{"formula": "HfNb₃Sn₂", "sg": "Amm2, No. 38", "xc": "DFT (r2SCAN)", "remark": "without LO-TO splitting", "maximum zone-center phonon frequency (no LO-TO splitting) [cm⁻¹]": 210}
{"formula": "RbCs₂NbO₄", "sg": "I4̄2m, No. 121", "xc": "DFT (r2SCAN)", "remark": "without LO-TO splitting", "maximum zone-center phonon frequency (no LO-TO splitting) [cm⁻¹]": 808}
{"formula": "TaNi₂B₄", "sg": "Immm, No. 71", "xc": "DFT (r2SCAN)", "softest optical mode frequency at q = 0 (negative if unstable) [cm⁻¹]": 135.4}
{"formula": "CaGeTe₂", "sg": "P4/mmm, No. 123", "xc": "vdW-DF3-opt2", "theoretical min. direct gap [eV]": 0.818}
{"formula": "Ba2CdSeO6", "sg": "Fm-3m", "xc": "DFT (r2SCAN)", "electron effective mass [m_0]": 0.21}
{"formula": "MgZr₂Al", "sg": "I4/mmm, No. 139", "xc": "DFT (r2SCAN)", "theoretical energy band gap [eV]": 0.00}
{"formula": "Zn₃InO₄", "sg": "I4̄2m, No. 121", "xc": "SG4", "volume per atom [Å³ per atom]": 13.1}
{"formula": "CaAl₂Te₄", "sg": "I422, No. 97", "xc": "PET-OMAD-S (machine-learned potential)", "volume per atom [Å³ per atom]": 30.3}
{"formula": "Y2GaAl", "sg": "P4/mmm", "xc": "DFT-PBEsol", "ρ × λ (directional average) [10⁻¹⁶ Ω m²]": 21.17, "in-plane ρλ product [10⁻¹⁶ Ω m²]": 21.15, "(ρλ)_c [10⁻¹⁶ Ω m²]": 21.21, "Poisson's ratio (Voigt–Reuss–Hill average)": 0.285, "isotropic aggregate VP [km s⁻¹]": 4.796, "transverse sound velocity vt of the polycrystalline aggregate [km s⁻¹]": 2.629}
{"formula": "AuPt₃", "sg": "Pmmm, No. 47", "xc": "DFT (r2SCAN)", "density of states within about 0.2 eV of the Fermi energy [states/eV per atom]": 1.294, "average Fermi velocity [10⁵ m/s]": 3.327, "orientationally averaged unscreened plasma frequency [eV]": 6.248, "ρ × λ (directional average) [10⁻¹⁶ Ω m²]": 6.465}
{"formula": "rhombohedral perovskite KNbO₃", "case": "ε_[112̄0] = +3%, uniaxial", "xc": "PET-MAD-S 1.6 (machine-learned potential)", "volume per atom [Å³ per atom]": 13.3, "lab value": "unstrained KNbO3 (P4mm): volume = 12.98 Å³/atom (diffraction)"}
{"formula": "Ba₂SnSbO₆", "sg": "Fm3̄m, No. 225", "xc": "hybrid DFT (HSE06)", "density of states within about 0.2 eV of the Fermi energy [states/eV per atom]": 0.075}
{"formula": "TaZnGe₂", "sg": "P4/nmm, No. 129", "xc": "DFT-PBEsol", "remark": "without LO-TO splitting", "maximum zone-center phonon frequency (no LO-TO splitting) [cm⁻¹]": 240}
{"formula": "MgAg₂TiSe₄", "sg": "I4̄, No. 82", "xc": "DFT (LDA)", "volume per atom [Å³ per atom]": 24.4}
{"formula": "Ba2ZrTiN4", "sg": "P4mm", "case": "-1.2% biaxial strain in the (001) plane", "xc": "hybrid DFT (HSE06)", "(001) out-of-plane strain [%]": 1.489}
{"formula": "In₂Ga₂Sb₃As", "sg": "P3m1, No. 156", "case": "(0001)-plane biaxial strain: +3%", "xc": "DFT (r2SCAN)", "remark": "without LO-TO splitting", "maximum zone-center phonon frequency (no LO-TO splitting) [cm⁻¹]": 211}
{"formula": "GaAl₅N₆", "sg": "P31m, No. 157", "xc": "LAK", "remark": "doubtful: it includes the strain energy of another functional's geometry", "enthalpy of formation [eV per atom]": -1.46}
{"formula": "AgHg₂InTe₂Se₂", "sg": "Fmm2, No. 42", "xc": "DFT (r2SCAN)", "theoretical energy band gap [eV]": 0.00}
{"formula": "Sn₃Si₂Ge", "sg": "Imm2, No. 44", "xc": "MVS", "mh* (harmonic average over directions) [m_0]": 0.167}
{"formula": "Ta₄NbW", "sg": "C2/m, No. 12", "case": "+1.6% biaxial strain in (010), no Poisson relaxation", "xc": "hybrid DFT (HSE06)", "density of states within about 0.2 eV of the Fermi energy [states/eV per atom]": 0.925, "strain energy Es [meV per atom]": 13.29, "average in-plane stress (tensile positive) [GPa]": 7.333}
{"formula": "Fr₂Na₃I₂Cl₃", "sg": "Cm, No. 8", "xc": "HISS", "volume per atom [Å³ per atom]": 36.9}
{"formula": "hexagonal MnCoGe", "sg": "P63/mmc", "case": "+3% uniaxial strain along [11-20]", "xc": "HSE03", "volume per atom [Å³ per atom]": 13.6}
{"formula": "Mg₂GaAl₂", "sg": "P2/m, No. 10", "xc": "DFT-PBEsol", "enthalpy of formation [eV per atom]": -0.03}
{"formula": "BaCaBiF", "sg": "P4/nmm, No. 129", "xc": "DD-PBE0", "theoretical energy band gap [eV]": 1.80}
{"formula": "GeCd₂Zn₃O₆", "sg": "R3, No. 146", "xc": "HISS", "theoretical energy band gap [eV]": 3.01}
{"formula": "In3AlS6", "sg": "Cm", "xc": "DSH", "theoretical energy band gap [eV]": 1.91}
{"formula": "Al₄CO₄", "sg": "Cmc2₁, No. 36", "case": "ε_[010] = +1%, uniaxial", "xc": "DFT (r2SCAN)", "remark": "without LO-TO splitting", "maximum zone-center phonon frequency (no LO-TO splitting) [cm⁻¹]": 915}
{"formula": "MgScAlHfN₄", "sg": "P2/m, No. 10", "xc": "MS0", "volume per atom [Å³ per atom]": 10.4}
{"formula": "CaRhP", "sg": "I41md", "xc": "optB88-vdW", "theoretical energy band gap [eV]": 0.00}
{"formula": "CaVZnF₆", "sg": "P312, No. 149", "case": "+3.6% biaxial strain in (0001), no Poisson relaxation", "xc": "PBEsol+DMFT", "largest persistent d-electron local moment in the paramagnet [Bohr magnetons]": 2.988, "maximum instantaneous local moment of a d shell [Bohr magnetons]": 3.016}
{"formula": "Ga₂Al₂N₃As", "sg": "Cm, No. 8", "xc": "hybrid DFT (HSE06)", "density of states within about 0.2 eV of the Fermi energy [states/eV per atom]": 0.035}
{"formula": "Zr₄N₂SbS", "sg": "P6̄m2, No. 187", "xc": "DFT (r2SCAN)", "remark": "doubtful: the average over energy may be far from the value at the Fermi level itself, and can even change the other way", "density of states within about 0.2 eV of the Fermi energy [states/eV per atom]": 0.338}